DFT results

We ran r2SCAN on MgGa2 (space group No. 189) and found that its V/N is 18.3 A^3/atom. Measurements on MgGa2 (P63/mmc) find a volume of 19.01 Å³/atom (diffraction).